Computed values

| formula | symmetry | system | theory | remark | result | measured |
|---|---|---|---|---|---|---|
| tetragonal thallium indium diselenide | I4/mcm, no. 140 | - | DFT (r2SCAN) | - | volume 28.9 Å³/atom | volume 27.77 Å³/atom (diffraction) |
| B2NSb | R3m, no. 160 | - | DFT (PBE) | - | volume 12.4 Å³/atom | - |
| mercury titanate | R-3c, no. 167 | uniaxial [1-100] strain of +1% | DFT (PBE) | - | hole mass (harmonic mean over directions) 3.877 m_e | - |
| tungsten trisulfide | P6/mmm, no. 191 | - | DFT-LDA | doubtful: it includes the strain energy of another functional's geometry | formation energy -0.15 eV/atom | - |